DFT results

RbK4CuSb2 (R-3m) | DFT (PBEsol) | lowest zone-center optical phonon frequency (negative if imaginary): 37.81 cm-1
CaPbHf2O6 (Imm2) | B1WC | calculated minimum direct energy gap: 4.617 eV
NbCoMo4 (Cmm2) | DFT (PBEsol) | N(E) within ~0.2 eV of EF: 0.765 states/eV per atom
ZrRuCu2 (P4/mmm) | r2SCAN meta-GGA | N(E) within ~0.2 eV of EF: 0.201 states/eV per atom | average vF: 4.478 10⁵ m/s | direction-averaged ωp: 2.961 eV | free-carrier plasma energy in the ab plane: 3.069 eV | free-carrier plasma energy in the c direction: 2.732 eV | ⟨ρλ⟩ (orientational average): 32.84 10⁻¹⁶ Ω m²
AgCu2In (Ama2) | HSE06 hybrid DFT | N(E) within ~0.2 eV of EF: 0.283 states/eV per atom
Ti2FeIr2PdAl2 (P-4m2), biaxial ε∥ = -2%, (001) plane | r2SCAN meta-GGA | cell length a: 4.131 angstrom | unit-cell edge length c: 6.485 angstrom | mass density: 10.45 g/cm³ | average distance from each atom to its closest neighbor: 2.597 angstrom | shortest center-to-vertex distance in the Ti coordination polyhedron: 2.568 angstrom | largest Ti–ligand distance in the first coordination shell: 3.373 angstrom
Ge | vdW-DF-cx | mean atomic volume: 22.9 Å^3/atom; vs expt.: volume = 22.63 Å³/atom (298 K, diffraction)
SrHfO3 (R-3c), in the unit cell of SrTiO3 | DFT (PBEsol) | calculated minimum direct energy gap: 4.384 eV; vs expt.: SrHfO3 (Pnma): band gap = 6.1 eV (film, spectroscopic ellipsometry)
Mg3Mn3Se4Te2 (P3m1) | HISS (remark: not the ground state) | largest atomic spin magnetic moment: 4.638 μB
Zn3SeTe2 (P6_3mc) | GW (G0W0@r2SCAN) | calculated minimum direct energy gap: 1.786 eV
Mn2SnO4 (Cmmm) | HSE06 hybrid DFT (remark: doubtful) | directional harmonic mean hole mass ⟨1/mh*⟩⁻¹: 1.036 mₑ
ZrV2S5Se (Cm) | rVV10 (remark: without LO-TO splitting) | highest-frequency Γ mode without LO–TO splitting: 368 cm-1